anatase TiO2 (I41/amd), -0.8% uniaxial strain along [001] | PBEsol (remark: doubtful: two programs disagree under PBEsol) | lattice thermal conductivity at room temperature, averaged over x, y and z 9.580 W m-1 K-1 | lattice thermal conductivity κ_⊥ (normal to c) at room temperature 11.10 W m-1 K-1 | isotropic average of the lattice thermal conductivity tensor at room temperature in the absence of isotopic disorder 9.612 W m-1 K-1; vs measured: TiO2 (I41/amd): thermal conductivity = 13.9 W/(m K) (film, 345 nm, in the basal plane, 295 K, beam-offset time-domain thermoreflectance); TiO2 (anatase, I41/amd): thermal conductivity = 5.7 W/(m K) (300 nm polycrystalline sputtered film, through-thickness, electrical conductivity below 3 S/m, pulsed light heating thermoreflectance)
corderoite (Cl₂Hg₃S₂) (I2₁3) | PBEsol | theoretical electronic band gap 2.0 eV; vs measured: band gap = 2.56 eV (indirect)
Ga₃I₄InSe₄ (P1) | HSE06+D3(BJ) | volume per atom 31 Å3/atom
potassium indium double tungstate (P-3m1) | r²SCAN (remark: without LO-TO splitting) | highest Γ-point phonon frequency 1018 cm⁻¹